Calculated properties

molybdenum sulfoselenide (No. 187) by HSE06+D3 → ΔH_f -0.81 eV atom⁻¹
V3CAs (No. 63), pH: 7 by a Pourbaix diagram (r2SCAN, with tabulated energies of ions and oxides) → Pourbaix decomposition energy at pH 7 and 1.23 V 5.91 eV atom⁻¹, atomic fraction lost to dissolution or gas evolution at pH 7 and 1.23 V (excluding O and H) 100 %, Pilling–Bedworth ratio for the O-containing solids formed at pH 7 and 1.23 V 0.0
MgCN2 (R-3m) by r2SCAN, of the electrons alone, at long wavelengths → refractive index n 1.791, n_max − n_min 0.505
Zr3Pd4As4 (P-43m) by derived from perturbation theory for the dielectric response (r2SCAN) → highest principal index of refraction 4.24, ⟨Z*⟩(Pd) -2.13 e
K2Pb2O3 (I213), temperature: 300 by Boltzmann equation in PET-MAD, on a structure that the potential relaxed and DFT didn't → MLIP-BTE ⟨κ_lat⟩ at 300 K 0.85 W/m·K, lattice thermal conductivity along the most conductive direction at 300 K from the Boltzmann transport equation with a machine-learned potential 0.85 W/m·K, lowest directional lattice thermal conductivity at 300 K from the Boltzmann transport equation with a machine-learning interatomic potential 0.85 W/m·K, max-to-min anisotropy ratio of the phonon thermal conductivity at 300 K from BTE calculations with a machine-learned force field 1.00, average lattice thermal conductivity without isotope scattering at 300 K from the Boltzmann transport equation with a machine-learned interatomic potential 0.85 W/m·K, average phonon linewidth as a percentage of frequency at 300 K from a BTE calculation with a machine learning potential (MLP) 6.7 %
cristobalite-type BPO4 (I-4) by r²SCAN → ΔH_f -2.47 eV atom⁻¹
AgSbSe2 (Fd-3m) by r²SCAN → magnetic moment 0.00 μ_B/atom
2H-stannic sulfide by r2SCAN+rVV10 → theoretical minimum vertical gap of the isolated monolayer minus its band gap 0.26 eV, single-layer E_vac − E_VBM (E_vac − E_F for a metal) 7.11 eV, vacuum potential step across an isolated monolayer 0.00 eV, theoretical band gap shift of the free-standing single layer relative to the bulk 0.22 eV, net sheet magnetisation of a free-standing layer 0 μB per nm²
InRh2Dy (No. 225) by a learned potential, at 300 K with vibrations, on a structure that the potential relaxed and DFT didn't → vibrationally corrected equilibrium volume at 300 K (machine learning interatomic potential) 17.76 A^3/atom
tricalcium dibismuthide (No. 164) by GGA-PBEsol → average volume per atom 33.8 A^3/atom
LuCoC (P42/mmc) by r2SCAN+rVV10 → average volume per atom 14.1 A^3/atom
Zn2SiO4 (I-42d) by r²SCAN → electron density-of-states effective mass 0.36 mₑ, minimum directional electron effective mass 0.36 mₑ, maximum directional electron effective mass 0.38 mₑ, energy of the next band above the CBM at the same k-point, relative to the CBM 3.92 eV, density of states effective mass of holes m_dh 15.28 mₑ, lowest hole effective mass in any crystal direction 4.28 mₑ
trisodium trithioarsenite (No. 161) by r²SCAN → ΔH_f -1.00 eV atom⁻¹
niobium triselenide (No. 71) by r2SCAN+rVV10 → planar-surface α_s 58 %, −ε′/ε″ (633 nm) 0.00, reflectance (633 nm) 38 %
Bi3Pd5Li (No. 193) by r2SCAN+rVV10 → ΔH_f -0.28 eV atom⁻¹
HfSc2Se4 (No. 13), wavelength: 633, thickness: 200 by r2SCAN+rVV10 → reflectivity difference ΔR between polarisations at λ = 633 nm 2 points
TlRhS2 (R-3m) by r²SCAN → volumetric mass density 7.59 g cm⁻³, ΔE vs. competing phases 37 meV atom⁻¹, crystal binding energy relative to isolated atoms 3.88 eV atom⁻¹, DOS at E_F 0.16 per eV per atom
BiGeSbO6 (No. 149) by r2SCAN, averaged at 300 K → average hole effective mass 0.66 mₑ
PtNa2C2 (No. 164) by HSE06, on the structure from r2SCAN+rVV10 → ion-clamped dielectric constant from the HSE06 hybrid functional 7.23
MgBr2O4 (P21/c) by r2SCAN, of the electrons alone, at long wavelengths → refractive index n 1.757, n_max − n_min 0.164
YCa3BC5 (No. 6) by r²SCAN → 90th-percentile phonon energy weighted by contribution to ionic screening 71 meV
AlRuLa2 (No. 63) by the learned potential PET-MAD, at its own relaxed structure and not DFT's → volume V after geometry optimisation with a machine-learned force field 24.01 A^3/atom, MLIP formation energy (MLIP-relaxed structures) -0.400 eV atom⁻¹, ML-potential decomposition energy (negative if stable, all structures relaxed with the same potential) 77 meV atom⁻¹
HfCu2K2Te4 (No. 21) by r2SCAN, of the electrons alone, at long wavelengths → n_max − n_min 0.240, refractive index n 2.510
CdBaS2 (No. 62) by r²SCAN → ΔH_f -1.62 eV atom⁻¹
AuNa2 (No. 140), wavelength: 633, thickness: 10 by PBEsol, for the best-conducting or the mean polarisation → E_pl of the lowest plasmon mode (best-conducting or average polarization) 7.07 eV
Al3Ga2OsTh3 (No. 189) by r²SCAN → average volume per atom 21.8 A^3/atom
Li2ZrS3 (C2/c) by r²SCAN (remark: without LO-TO splitting) → highest phonon wavenumber at q = 0 (without LO–TO splitting) 373 1/cm
WO2Br (No. 44) by r²SCAN → volumetric mass density 6.35 g cm⁻³, crystal binding energy relative to isolated atoms 5.42 eV atom⁻¹
trifluorosilanol (No. 2) by HSE → theoretical energy band gap 9.22 eV
Zr5Te2 (No. 139) by r2SCAN+D4 → volumetric mass density 6.72 g cm⁻³, DOS at E_F 0.542 per eV per atom
NaGeSbO5 (C2/c) by HSE → ΔH_f -1.68 eV atom⁻¹
Ni2KAs2 (No. 139) by r²SCAN → volumetric mass density 5.06 g cm⁻³, crystal binding energy relative to isolated atoms 3.62 eV atom⁻¹, DOS at E_F 0.534 per eV per atom